[HSE] GaScB2O6 (space group R-3): electron effective mass = 1.59 mₑ
[r²SCAN] ZrNi2Ge (space group P63/mmc): unit-cell parameter a = 4.029 Å, unit-cell parameter c = 8.104 Å, volumetric mass density = 8.198 g/cc, avg. NN distance rNN = 2.490 Å
[GGA-PBE] SnInCo2Tm (space group P4/nmm): average volume per atom = 19.0 Å³ per atom
[r²SCAN] Ti2Zr2S7Se (space group Cm), at p = 4 GPa: average volume per atom = 20.6 Å³ per atom
[rMS-RPBEl] Au5CaSi2 (space group Immm), -0.5% [010] uniaxial strain: mean density of states in a window of roughly ±0.2 eV centred on EF = 0.308 states/eV per atom
[revTPSS] NbZr2Ge2 (space group P4/mbm): calculated energy band gap = 0.00 eV
[r2SCAN+rVV10] In3Au3Ni3Pd (space group P3m1), under biaxial strain of -2.4% in the (0001) plane: mean density of states in a window of roughly ±0.2 eV centred on EF = 0.482 states/eV per atom
[GAM] CuThPO (space group P4/nmm), under biaxial strain of +2% in the (110) plane: mean density of states in a window of roughly ±0.2 eV centred on EF = 0.059 states/eV per atom, energy relative to the unstrained structure = 7.577 meV atom⁻¹, ⟨σ∥⟩ (tension positive) = 4.187 GPa
[HSE] NiCo3Ti2SiGe3 (space group P1), -1% [100] uniaxial strain: calculated energy band gap = 0.00 eV
[r2SCANh] PtSn3SSe7 (space group Cm): calculated Eg^dir = 1.306 eV
[r²SCAN] Al4AuNiSr2 (space group Amm2), under biaxial strain of -1% in the (001) plane: unit-cell parameter a = 7.240 Å, cell length b = 4.127 Å, unit-cell parameter c = 11.67 Å, volumetric mass density = 5.133 g/cc, avg. NN distance rNN = 2.637 Å, shortest center-to-vertex distance in the Al coordination polyhedron = 2.423 Å
[r²SCAN] Zr6O2N (space group P-31m): bulk modulus K = 171 GPa
[WC] FeHfSb (space group P63mc): mean density of states in a window of roughly ±0.2 eV centred on EF = 0.701 states/eV per atom, spin polarization around the Fermi energy = -79.15 %, largest local magnetic moment (spin contribution) = 0.924 μB, MAE per atom (> 0 for easy axis) = -0.043 meV atom⁻¹, K_MCA (> 0 for an easy axis) = -0.398 MJ/m³, M_orb for the most magnetic atomic species = 0.052 μB
[GGA-PBEsol] W5Ge3 (space group I4/mcm): average volume per atom = 15.0 Å³ per atom
[WC] MoVSi (space group Pnma): calculated energy band gap = 0.00 eV
[HSEsol] MoRu2Zn (space group Fm-3m) (remark: without LO-TO splitting): highest phonon wavenumber at q = 0 (without LO–TO splitting) = 255 cm^-1
[AM05] PbAg8 (space group I4/mmm) (remark: doubtful: it includes the strain energy of another functional's geometry): formation enthalpy = 0.04 eV/atom
[r2SCAN+SOC] Mg4La3Sr (space group Cmmm) (remark: doubtful: it includes the strain energy of another functional's geometry): energy difference ΔE with respect to the P4/mmm ordered configuration = -5.367 meV atom⁻¹
[HSE12s] IrF4 (space group Fdd2), at p = 2.5 GPa: largest local magnetic moment (spin contribution) = 0.773 μB
[r²SCAN] NiTa7 (space group I4/mmm): unit-cell parameter a = 4.561 Å, unit-cell parameter c = 13.21 Å, volumetric mass density = 16.02 g/cc, avg. NN distance rNN = 2.795 Å, shortest center-to-vertex distance in the Ni coordination polyhedron = 2.788 Å, maximum first-shell bond length around nickel = 2.788 Å
[HSE06+D3] C3H3N7O3 (space group P-1), under biaxial strain of -0.8% in the (100) plane: unit-cell parameter a = 5.111 Å, cell length b = 7.697 Å, unit-cell parameter c = 9.332 Å, volumetric mass density = 1.768 g/cc, avg. NN distance rNN = 1.192 Å, shortest center-to-vertex distance in the H coordination polyhedron = 1.026 Å
[EAM (force field)] Al3Cu10Ni (space group P3m1): elastic constant C44 = 19.05 GPa, isotropic Poisson ratio (VRH) = 0.377, longitudinal acoustic velocity (polycrystalline average) = 3.954 km/s, polycrystalline shear wave velocity = 1.756 km/s, ΘD (elastic) = 252.6 K
[GGA-PBEsol] VKCsF2Br4 (space group I-4m2): net magnetic moment μ = 0.11 μ_B/atom
[r²SCAN] Zn2Mg2HgSeTe4 (space group Cm), under biaxial strain of +1% in the (010) plane: average volume per atom = 30.9 Å³ per atom
[GGA-PBEsol] Ga4Mo3 (space group Immm), fixed Nb3Ga4 cell: mean density of states in a window of roughly ±0.2 eV centred on EF = 0.951 states/eV per atom
[GGA-PBEsol] high-pressure UO3: wavenumber of the lowest-lying optical phonon at the Brillouin zone centre (negative if imaginary) = 64.71 cm^-1, orientationally averaged electronic relative permittivity εr,∞ = 6.843, orientationally averaged refractive index in the long-wavelength limit = 2.616
[LDA] C12H10S2 (space group P21/c) (remark: doubtful: it includes the strain energy of another functional's geometry): formation enthalpy = 0.17 eV/atom
[HSE] Ni6PtPd (space group Cm): mean density of states in a window of roughly ±0.4 eV centred on EF = 0.283 states/eV per atom, spin polarization around the Fermi energy = -33.57 %, largest local magnetic moment (spin contribution) = 1.181 μB
[TM] NbRbCs2OF5 (space group I4mm), under biaxial strain of +2% in the (100) plane: calculated energy band gap = 0.00 eV
[GGA-PBEsol] Ti2Cu3 (space group P4/nmm): formation enthalpy = -0.13 eV/atom [lab value: formation enthalpy -46.8 kJ/mol (calorimetry)]
[HSE] CuNa2AsO4 (space group P1) (remark: doubtful): calculated energy band gap = 2.13 eV
[r²SCAN] Sr3Sb2O8 (space group R-3m) (remark: doubtful): hole effective mass mh* harmonically averaged over directions = 2.546 mₑ